DFT results

Crystal & Space group & System & expt. & Functional & Atomic volume [A^3/atom] \\
\hline
La4Cu3Zn & P4/mmm & at 8 GPa & - & WC & 20.8 \\
CaCdAg4 & F-43m & - & - & rSCAN & 20.4 \\
CuIn3As2S2 & P-4m2 & - & - & r²SCAN & 24.7 \\
BeZnSnPbAs4 & I-4 & - & - & HSE06 & 24.3 \\
YZrAl4 & F-43m & - & - & r²SCAN & 18.8 \\
CaAl2C2 & P-3m1 & at 2 GPa & - & PET-OMat-S+D3(BJ) (machine-learned potential) & 12.6 \\
L12 VIr3 & - & +3% uniaxial strain along [001] & unstrained VIr3 (Pm-3m): volume = 13.83 Å³/atom (diffraction) & r²SCAN & 14.0 \\
ordered Si0.3Ge0.7 & R3m & -2% biaxial strain in the (0001) plane & - & HSE06 & 21.3 \\
PtNiSi2 & Pmn2_1 & - & - & r²SCAN & 13.6 \\
ordered Zn0.5Mg0.5Se0.25Te0.75 & R3m & - & - & r²SCAN & 29.3 \\
CsScTe2 & P6_3/mmc & - & - & MACE-MPA-0 (machine-learned potential) & 36.6 \\
spinel Zn2SnO4 & Fd-3m & - & - & GGA-PBEsol & 11.6 \\
PbBi2HfO6 & R3 & - & - & MACE-MPA-0 (machine-learned potential) & 16.3 \\
MgZn2SeTe2 & P3m1 & - & - & MS-PBEl & 28.6 \\
Pt4AgTiCu4 & Pmmm & -1.5% biaxial strain in the (100) plane & - & CHGNet 0.3.0 (machine-learned potential) & 14.3 \\
TaMo4 & I4/m & - & - & AM05 & 15.7 \\
Ta2AuAl & I4/mmm & - & - & HSE06 & 16.8 \\
post-perovskite MgGeO3 & Cmcm & - & MgGeO3 (C2/c): volume = 10.88 Å³/atom (293 K, diffraction) & PET-OMat-S (machine-learned potential) & 9.5 \\
NbPt & Amm2 & +1% uniaxial strain along [001] & - & r²SCAN & 16.7 \\
Y2RuAgC & P4/mmm & - & - & MACE-MPA-0 (machine-learned potential) & 19.8 \\
KHCl2 & I4/mcm & - & - & LDA & 20.8 \\
Ga9NAs8 & P31m & +0.8% biaxial strain in the (10-10) plane & - & GGA-PBEsol & 21.4 \\
Cu3Sn & I4/mmm & - & Cu3Sn (Cmcm): volume = 14.29 Å³/atom (293 K, diffraction) & OFR2 & 13.8 \\
CaPtAgGe2 & I-4m2 & - & - & SevenNet-0 (machine-learned potential) & 20.2 \\
wurtzite BAs & P63mc & -4.5% uniaxial strain along [0001] & unstrained BAs (F-43m): volume = 13.63 Å³/atom (diffraction) & r²SCAN & 13.2 \\
ordered Mg0.25Zn0.75S0.25Se0.75 & Pmm2 & - & - & r²SCAN & 22.7 \\
KS8 & I-4m2 & - & - & GGA-PBEsol & 28.6 \\
Ni6SnSb & P-6m2 & - & - & r²SCAN & 12.5 \\
Ba3SrTa2O9 & P63/m & - & volume = 16.35 Å³/atom (diffraction) & r²SCAN & 16.5 \\
NiPd2Cu3P6 & R-3 & - & - & r²SCAN & 14.5 \\
Be2CdZnTe4 & P3m1 & - & - & SevenNet-0 (machine-learned potential) & 27.5 \\
CsRhF6 & R-3 & - & - & r²SCAN & 17.4 \\